Computed values

At the rVV10 level, Na2ZrCl6 (sodium hexachlorozirconate(IV)) (R-3, rhombohedral) (remark: without LO-TO splitting) shows a top optical phonon of 305 cm⁻¹.
According to PBEsol, CrSi2 (chromium disilicide) (P4/mmm, tetragonal) (remark: not the ground state; without LO-TO splitting) has a top optical phonon of 460 cm⁻¹. When CrSi2 (P6222) is measured, the highest zone-centre phonon is 456 cm⁻¹ (the highest Raman-active mode, at 295 K, by Raman spectroscopy, on a single crystal).
At the r2SCAN level, Ca2SrF6 (P-31m, trigonal) (remark: without LO-TO splitting) shows a top optical phonon of 394 cm⁻¹.
According to PBEsol, Cd4MgO5 (I-4, tetragonal) (remark: without LO-TO splitting) has a top optical phonon of 506 cm⁻¹.
According to PBEsol, AgCs2F3 (Immm, orthorhombic) (remark: without LO-TO splitting) has a top optical phonon of 233 cm⁻¹.
According to r²SCAN+D3(BJ), CH5NO2 (Pc, monoclinic) (at 4 gigapascals) (remark: without LO-TO splitting) has a top optical phonon of 3319 cm⁻¹.
At the PBEsol level, TiTa3CN3 (P4mm, tetragonal) (remark: without LO-TO splitting) shows a top optical phonon of 656 cm⁻¹.
According to PBEsol, Rh7Ru (Fm-3m, cubic) (remark: without LO-TO splitting) has a top optical phonon of 245 cm⁻¹.